{"formula": "Si2H2Cl4", "sg": "P21/c", "case": "at 2 GPa", "xc": "r2SCAN+rVV10", "lattice parameter along the a axis [Å]": 6.792, "unit-cell parameter b [Å]": 6.069, "c [Å]": 7.879, "crystal density [g cm⁻³]": 2.125, "average nearest-neighbor distance [Å]": 1.757, "minimum distance from Cl to its nearest neighbors [Å]": 2.044}
{"formula": "Ge3Se2Te", "sg": "#10", "xc": "r2SCAN meta-GGA", "lattice parameter along the a axis [Å]": 7.029, "unit-cell parameter b [Å]": 4.061, "c [Å]": 9.942, "crystal density [g cm⁻³]": 5.891, "average nearest-neighbor distance [Å]": 2.846, "β (conventional cell) [deg]": 90.05}
{"formula": "NiCuAl2", "sg": "#123", "case": "-1% biaxial strain in the (001) plane", "xc": "r2SCAN meta-GGA", "lattice parameter along the a axis [Å]": 2.873, "c [Å]": 5.901, "crystal density [g cm⁻³]": 6.006, "average nearest-neighbor distance [Å]": 2.492, "minimum distance from Al to its nearest neighbors [Å]": 2.473, "longest Al bond length in the first coordination shell [Å]": 3.082}
{"formula": "Sn8Si7C", "sg": "#160", "case": "at 4 GPa", "xc": "r2SCAN meta-GGA", "lattice parameter along the a axis [Å]": 4.089, "c [Å]": 80.99, "crystal density [g cm⁻³]": 4.921, "average nearest-neighbor distance [Å]": 2.438, "minimum distance from Si to its nearest neighbors [Å]": 2.305, "longest Si bond length in the first coordination shell [Å]": 2.581}
{"formula": "Co5Ge3", "sg": "#65", "case": "-1.2% biaxial strain in the (010) plane", "xc": "GGA-PBEsol", "lattice parameter along the a axis [Å]": 6.409, "unit-cell parameter b [Å]": 7.606, "c [Å]": 3.651, "crystal density [g cm⁻³]": 9.565, "average nearest-neighbor distance [Å]": 2.375, "minimum distance from Co to its nearest neighbors [Å]": 2.285}
{"formula": "Co3PtCu3", "sg": "#160", "xc": "GGA-PBEsol", "lattice parameter along the a axis [Å]": 2.558, "c [Å]": 43.52, "crystal density [g cm⁻³]": 11.37, "average nearest-neighbor distance [Å]": 2.507}
{"formula": "Y4O3", "sg": "#139", "xc": "r2SCAN meta-GGA", "lattice parameter along the a axis [Å]": 4.770, "c [Å]": 10.08, "crystal density [g cm⁻³]": 5.843, "average nearest-neighbor distance [Å]": 2.387}
{"formula": "WO3", "sg": "#60", "case": "-2% biaxial strain in the (001) plane", "xc": "HSE06 hybrid DFT", "lattice parameter along the a axis [Å]": 7.399, "unit-cell parameter b [Å]": 7.573, "c [Å]": 7.765, "crystal density [g cm⁻³]": 7.078, "average nearest-neighbor distance [Å]": 1.780, "minimum distance from W to its nearest neighbors [Å]": 1.750, "measured": "unstrained WO3 (orthorhombic, Pbcn): density = 7160 kg/m³ (298 K)"}
{"formula": "Ge3Se4", "sg": "#12", "case": "-1.6% biaxial strain in the (010) plane", "xc": "r2SCAN meta-GGA", "lattice parameter along the a axis [Å]": 14.26, "unit-cell parameter b [Å]": 3.802, "c [Å]": 6.490, "crystal density [g cm⁻³]": 5.622, "average nearest-neighbor distance [Å]": 2.625, "minimum distance from Se to its nearest neighbors [Å]": 2.582}
{"formula": "PdAuSb2", "sg": "#164", "case": "at 2 GPa", "xc": "r2SCAN meta-GGA", "lattice parameter along the a axis [Å]": 4.258, "c [Å]": 5.550, "crystal density [g cm⁻³]": 10.42, "average nearest-neighbor distance [Å]": 2.760}
{"formula": "Ti5Co4Al", "sg": "#123", "case": "-3% biaxial strain in the (110) plane", "xc": "GGA-PBEsol", "lattice parameter along the a axis [Å]": 2.879, "c [Å]": 15.64, "crystal density [g cm⁻³]": 6.443, "average nearest-neighbor distance [Å]": 2.485, "minimum distance from Al to its nearest neighbors [Å]": 2.735, "longest Al bond length in the first coordination shell [Å]": 2.879}
{"formula": "Y8Te3", "sg": "C2/m", "xc": "r2SCAN meta-GGA", "lattice parameter along the a axis [Å]": 31.40, "unit-cell parameter b [Å]": 4.096, "c [Å]": 24.46, "crystal density [g cm⁻³]": 5.495, "average nearest-neighbor distance [Å]": 3.157, "β (conventional cell) [deg]": 122.8, "measured": "a = 31.153, b = 4.07, c = 24.375 Å (296 K, Guinier X-ray powder diffraction, on the paper's own axes)"}
{"formula": "SnWO5", "sg": "#5", "case": "+2% uniaxial strain along [010]", "xc": "r2SCAN meta-GGA", "lattice parameter along the a axis [Å]": 12.69, "unit-cell parameter b [Å]": 4.942, "c [Å]": 5.515, "crystal density [g cm⁻³]": 7.543, "average nearest-neighbor distance [Å]": 1.904, "minimum distance from W to its nearest neighbors [Å]": 1.777}
{"formula": "MgCoNi3O8", "sg": "#166", "case": "-1.5% biaxial strain in the (11-20) plane", "xc": "r2SCAN meta-GGA", "lattice parameter along the a axis [Å]": 5.518, "c [Å]": 14.31, "crystal density [g cm⁻³]": 5.058, "average nearest-neighbor distance [Å]": 1.884, "minimum distance from Mg to its nearest neighbors [Å]": 2.083, "longest Mg bond length in the first coordination shell [Å]": 2.108}
{"formula": "In3Al2P2As3", "sg": "Imm2", "xc": "r2SCAN meta-GGA", "lattice parameter along the a axis [Å]": 4.128, "unit-cell parameter b [Å]": 4.139, "c [Å]": 29.29, "crystal density [g cm⁻³]": 4.547, "average nearest-neighbor distance [Å]": 2.512}
{"formula": "Ir7Pt", "sg": "#42", "case": "-3% uniaxial strain along [001]", "xc": "r2SCAN meta-GGA", "lattice parameter along the a axis [Å]": 5.513, "unit-cell parameter b [Å]": 9.031, "c [Å]": 9.190, "crystal density [g cm⁻³]": 22.36, "average nearest-neighbor distance [Å]": 2.673, "minimum distance from Pt to its nearest neighbors [Å]": 2.678}